DFT results

Q: What does HSE06 give for intermetallic K2Na13Bi5 [Immm]?
A: The calculated electronic band gap is 0.30 eV.

Task: estimate the HSE06 result for SrCu2S2 (strontium copper sulfide) [P-3m1].
Answer: calculated electronic band gap 2.21 eV

Q: What does r²SCAN give for Rb2FeO4 [Pnma]?
A: The calculated electronic band gap is 1.91 eV.

Task: estimate the HSE06 result for CCa2O4 [Fddd].
Answer: calculated electronic band gap 6.24 eV

Task: estimate the HSE06 result for As2LiSe2Y3 [R-3m].
Answer: calculated electronic band gap 0.54 eV

Q: What does PBE give for HfIr3 [P63/mmc]?
A: The calculated electronic band gap is 0.00 eV.

Q: What does HSE06 give for K3VO4 (potassium vanadium oxide) [P2_1/m]?
A: The calculated electronic band gap is 5.60 eV.

Q: What does HSE06 give for AlClO [Pmmn]?
A: The calculated electronic band gap is 7.29 eV.

Task: estimate the GW (G0W0 from HSE06) result for Cs2H17 [P3] (start: HSE06).
Answer: calculated electronic band gap 5.73 eV

Q: What does HSE06 give for YIrTe [F-43m]?
A: The calculated electronic band gap is 0.00 eV.

Q: What does HSE06 give for Pr2O3 [R-3c] (remark: 4f levels left out)?
A: The calculated electronic band gap is 5.11 eV.
Experiment gives Pr2O3 (phase not stated) a band gap of 3.9 eV.

Task: estimate the r²SCAN+rVV10 result for Rb2PbF6 (rubidium lead fluoride) [Cmcm].
Answer: calculated electronic band gap 3.10 eV

Task: estimate the HSE06 result for LuHO [P4/nmm].
Answer: calculated electronic band gap 2.72 eV

Q: What does HSE06 give for KMgI3 (potassium magnesium iodide) [P6_3/m]?
A: The calculated electronic band gap is 4.30 eV.

Q: What does HSE06 give for CN2Zn [I-4m2]?
A: The calculated electronic band gap is 4.34 eV.
As measured, CN2Zn (I-42d) has a band gap of 4.32 eV (indirect gap).

Q: What does r²SCAN+U+rVV10 give for MnWBr5 (manganese tungsten bromide) [C2/m]?
A: The calculated electronic band gap is 3.40 eV.